Simulation summary

Zn/Hf co-doped rocksalt AlN with 4.17% Zn and 4.17% Hf on the cation sites, stress-free, one quasi-random Al44Zn2Hf2N48 cell; PBEsol (remark: not checked against measurements); lattice constant a 4.088 Å
CrB-type CaSi (space group Cmcm, #63), axes c < a < b; RPBE; lattice constant a 4.593 Å; lattice constant b 10.870 Å; lattice constant c 3.930 Å [lab value: a = 4.59, b = 10.795, c = 3.91 Å (diffraction, on the paper's own axes)]
AlN:Lu (8.33 cat%), layered hexagonal structure with the layers fixed flat, clamped to the wurtzite phase's (0001) plane at -3% biaxial strain, one quasi-random Al44Lu4N48 cell; LDA (remark: not checked against measurements); lattice constant a 3.045 Å; lattice constant c 4.602 Å
wurtzite ZnO with Ca on 50% of the cation sites, stress-free, one quasi-random Zn24Ca24O48 cell; PBEsol (remark: not checked against measurements); lattice constant a 3.594 Å; lattice constant c 4.980 Å
rock-salt GaN doped with 4.17 at.% Gd (cation basis), stress-free, one quasi-random Ga46Gd2N48 cell; r²SCAN (remark: not checked against measurements); lattice constant a 4.262 Å
sphalerite-type Al0.75Sc0.25N with Ca and Hf occupying 2.08% and 2.08% of the cation sublattice, respectively, stress-free, one quasi-random Al34Sc12HfCaN48 cell; LDA (remark: not checked against measurements); lattice constant a 4.486 Å
polar orthorhombic Hf0.5Zr0.5O2 (S.G. 29, Pca21), 3.12% O site vacancies, uncompensated, (001) film at +2% biaxial strain, one quasi-random Hf16Zr16O62 cell; PBEsol (remark: not checked against measurements); lattice constant a 5.343 Å; lattice constant b 5.136 Å; lattice constant c 4.972 Å
hexagonal Al0.67Sc0.33N (layered, basal planes fixed flat) with site occupancies of 8.33% Ca (cation) and 8.33% O (anion), stress-free, one quasi-random Al28Sc16Ca4N44O4 cell; r²SCAN (remark: not checked against measurements); lattice constant a 3.478 Å; lattice constant c 4.377 Å
orthorhombic Al2Ti (space group Cmmm, #65), with the a axis shorter than b; RPBE; lattice constant a 3.9624 Å; lattice constant b 12.2375 Å; lattice constant c 4.039 Å [lab value: a = 3.959, b = 12.094 Å (diffraction, on the paper's own axes)]
perovskite SrTiO3 with 1 Hf for Ti in 4 formula units, (111) film at +2% biaxial strain, space group P1, pseudocubic axes a ≤ b ≤ c; PBEsol (remark: not checked against measurements; for one orientation of the dopants); lattice constant a 3.966 Å; lattice constant b 3.972 Å; lattice constant c 3.995 Å; volume per formula unit 62.90 Å³; mean bond angle at the anions that join octahedra 165.9 degrees; largest deviation of a cell angle from 90° 1.5 degrees
polar orthorhombic (Pca21) ZrO2 with La on 6.25% of the cation sites, Ge on 3.12% of the cation sites and compensating vacancies on 1.56% of the O sites, stress-free, one quasi-random Zr29La2GeO63 cell; r²SCAN (remark: not checked against measurements); lattice constant a 5.300 Å; lattice constant b 5.116 Å; lattice constant c 5.146 Å
NbGa3 (space group I4/mmm); RPBE; lattice constant a 3.856 Å; lattice constant c 8.867 Å [lab value: a = 3.79 Å (TiAl3 type (DO22))]
anatase TiO2/HfO2 (100) superlattice, 1 and 1 cation planes in turn, stress-free, space group P21/m, the ideal anatase cell's axes; r2SCAN+rVV10 (remark: not checked against measurements); lattice constant a 3.911 Å; lattice constant b 3.868 Å; lattice constant c 10.004 Å; volume per formula unit 37.81 Å³; largest deviation of a cell angle from 90° 2.1 degrees
polar orthorhombic (Pca21) HfO2 with Al on 3.12% of the cation sites and Ta on 3.12% of the cation sites, stress-free, one quasi-random Hf30AlTaO64 cell; HSE06 (remark: not checked against measurements); lattice constant a 5.247 Å; lattice constant b 5.016 Å; lattice constant c 5.050 Å
TiO2 (anatase) with mixed substitutional and interstitial Zn doping (1 in place of Ti and 1 interstitial per 8 f.u.), lowest arrangement found, stress-free, space group P1, the ideal anatase cell's axes a ≤ b; r2SCAN+rVV10 (remark: not checked against measurements); lattice constant a 3.812 Å; lattice constant b 3.905 Å; lattice constant c 9.423 Å; volume per formula unit 35.07 Å³; largest deviation of a cell angle from 90° 0.3 degrees
Mg/Zr co-substituted wurtzite GaN with cation-site fractions of 25% Mg and 25% Zr, stress-free, one quasi-random Ga24Mg12Zr12N48 cell; HSE06 (remark: not checked against measurements); lattice constant a 3.357 Å; lattice constant c 5.185 Å
Mg/Ta co-substituted wurtzite AlN with cation-site fractions of 16.7% Mg and 8.33% Ta, (0001) film at 0% biaxial strain, one quasi-random Al36Mg8Ta4N48 cell; LDA (remark: not checked against measurements); lattice constant a 3.163 Å; lattice constant c 4.986 Å
polar orthorhombic (Pca21) Hf0.5Zr0.5O2 with Ba on 6.25% of the cation sites and Ta on 12.5% of the cation sites, stress-free, one quasi-random Hf13Zr13Ta4Ba2O64 cell; r2SCAN+rVV10 (remark: not checked against measurements); lattice constant a 5.287 Å; lattice constant b 5.079 Å; lattice constant c 5.086 Å
polar orthorhombic (Pca21) HfO2 with Y on 6.25% of the cation sites, compensating vacancies on 1.56% of the O sites and uncompensated vacancies on 1.56% of the O sites, stress-free, one quasi-random Hf30Y2O62 cell; r²SCAN (remark: not checked against measurements); lattice constant a 5.256 Å; lattice constant b 5.042 Å; lattice constant c 5.081 Å
the 180° domain wall on (10-10) in wurtzite Ga0.685Sc0.315N, the zigzag inversion boundary IDB*, one random arrangement of 216 sites; r2SCAN+rVV10; lattice constant a (of a single domain) 3.293 Å; lattice constant c (of a single domain) 5.188 Å
sudburyite (PdSb); RPBE; lattice constant a 4.176 Å; lattice constant c 5.740 Å [lab value: a = 4.083, c = 5.602 Å (sudburyite)]
polar orthorhombic (Pca21) ZrO2 with Gd on 3.12% of the cation sites and Ta on 3.12% of the cation sites, stress-free, one quasi-random Zr30GdTaO64 cell; r2SCAN+rVV10 (remark: not checked against measurements); lattice constant a 5.277 Å; lattice constant b 5.068 Å; lattice constant c 5.090 Å
polar orthorhombic (Pca21) Hf0.5Zr0.5O2 with Lu on 6.25% of the cation sites and compensating vacancies on 1.56% of the O sites, (111) film at -2% biaxial strain, one quasi-random Hf15Zr15Lu2O63 cell; r2SCAN+rVV10 (remark: not checked against measurements); lattice constant a 5.204 Å; lattice constant b 5.016 Å; lattice constant c 5.064 Å
Pr-doped polar orthorhombic HfO2 (Pca2₁) with Pr on 12.5% of cation sites and charge-compensating vacancies on 3.12% of O sites, stress-free, one quasi-random Hf28Pr4O62 cell; r²SCAN (remark: not checked against measurements; the polar phase is strongly distorted); lattice constant a 5.257 Å; lattice constant b 5.105 Å; lattice constant c 5.162 Å
(111)-stacked superlattice of perovskite-structured SrTiO3 and CaTiO3, 1 and 3 cation planes in turn, stress-free, space group P21, pseudocubic axes a ≤ b ≤ c; PBEsol (remark: not checked against measurements); lattice constant a 3.820 Å; lattice constant b 3.832 Å; lattice constant c 3.832 Å; volume per formula unit 56.10 Å³; mean bond angle at the anions that join octahedra 157.1 degrees; largest deviation of a cell angle from 90° 0.6 degrees
NaPb3 (space group Pm-3m); PBEsol; lattice constant a 4.853 Å [lab value: a = 4.88 Å (fcc)]
Al-doped polar orthorhombic HfO2 (Pca2₁) with Al on 6.25% of cation sites and charge-compensating vacancies on 1.56% of O sites, stress-free, one quasi-random Hf30Al2O63 cell; r²SCAN (remark: not checked against measurements); lattice constant a 5.244 Å; lattice constant b 5.010 Å; lattice constant c 5.047 Å
polar orthorhombic (Pca21) Hf0.5Zr0.5O2 with Y on 6.25% of the cation sites and Ta on 6.25% of the cation sites, stress-free, one quasi-random Hf14Zr14Y2Ta2O64 cell; r²SCAN (remark: not checked against measurements); lattice constant a 5.273 Å; lattice constant b 5.061 Å; lattice constant c 5.089 Å
layered perovskite Sr3Ti2O7 (Ruddlesden-Popper) with 2 K in place of Sr and 2 Ta in place of Ti for every 2 formula units, lowest arrangement found, stress-free, space group C2, the ideal Ruddlesden-Popper cell's axes a ≤ b; LDA (remark: not checked against measurements); lattice constant a 3.872 Å; lattice constant b 3.872 Å; lattice constant c 20.739 Å; volume per formula unit 155.46 Å³; mean bond angle at the anions that join octahedra 165.9 degrees
wz-AlN with a cation-site In concentration of 16.7%, (0001) film at 0% biaxial strain, one quasi-random Al40In8N48 cell; PBEsol (remark: not checked against measurements); lattice constant a 3.179 Å; lattice constant c 5.112 Å
zinc blende AlN in which O replaces 12.5% of the anions and 4.17% of the cation sites are vacant for charge compensation, stress-free, Al46N42O6 cell; LDA (remark: not checked against measurements); lattice constant a 4.335 Å
orthorhombic LaPt (space group Cmcm, #63), axes a < c < b; r²SCAN; lattice constant a 3.989 Å; lattice constant b 11.196 Å; lattice constant c 4.533 Å [lab value: a = 3.974, b = 11.037, c = 4.558 Å (on the paper's own axes)]